r²SCAN run on LaLi2AgP2 (P-3m1), -3% uniaxial strain parallel to [0001] finished: volume = 18 Å^3/atom
HSE06 run on ordered NbW0.5Mo4.5 (Immm) finished: volume = 16 Å^3/atom
SevenNet-0 (machine-learned potential) run on PdAuNiCr (Pmmm) finished: volume = 15 Å^3/atom
r2SCAN+D3(BJ) run on Hg5CdSe2Te4 (Cm), at 1 gigapascals finished: volume = 32 Å^3/atom
GGA-PBEsol run on Ru2MnHf (P4/mmm) finished: volume = 15 Å^3/atom
GGA-PBEsol run on Hg3Zn4Se7 (I-4m2) finished: volume = 25 Å^3/atom
PET-OMat-S (machine-learned potential) run on V2ZrBaO8 (P-3m1) finished: volume = 17 Å^3/atom
GGA-PBEsol run on Ru2Mo (C2/c) finished: volume = 14 Å^3/atom
GGA-PBEsol run on Ba2OsBiO6 (R-3) (remark: not the ground state) finished: volume = 15 Å^3/atom
GGA-PBEsol run on SnGe4C (I-4m2), at 3 gigapascals finished: volume = 20 Å^3/atom
r²SCAN run on AuNiO2 (R-3m) finished: volume = 11 Å^3/atom
GGA-PBEsol run on Pt2Zn2Si (P-3m1) finished: volume = 15 Å^3/atom
LDA run on Ru2Si (Fm-3m), at 4 gigapascals finished: volume = 14 Å^3/atom
HSE06 run on BiNiSc2 (Amm2) finished: volume = 21 Å^3/atom
MACE-MPA-0 (machine-learned potential) run on SnHgYb (P6_3mc), under biaxial strain of -1% in the (0001) plane finished: volume = 26 Å^3/atom
r2SCAN+SOC run on Pb3SnC2Ge2 (Pmm2), under biaxial strain of -1.6% in the (001) plane finished: volume = 24 Å^3/atom
PET-OMAD-S+D3(BJ) (machine-learned potential) run on PtNaPS4 (I4/mcm) finished: volume = 21 Å^3/atom
LAK run on IrLaSiC (P4/nmm) finished: volume = 18 Å^3/atom
GGA-PBEsol run on ordered Mg0.75Zn0.25S (R3m) finished: volume = 22 Å^3/atom
r²SCAN run on CrVO4-type indium vanadate finished: volume = 14 Å^3/atom; vs experimental value: volume 13.53 Å³/atom (diffraction)
GGA-PBEsol run on VTaBa2N6 (Amm2) finished: volume = 16 Å^3/atom
vdW-DF3-opt1 run on Cu2HgSnS4 (I-42m) finished: volume = 21 Å^3/atom
PET-OMat-S (machine-learned potential) run on Ba4N2HI (R-3m) finished: volume = 29 Å^3/atom
PBEsol+D3(BJ) run on ordered Sn0.5Si0.5O2 (I-4), at 2.5 gigapascals finished: volume = 15 Å^3/atom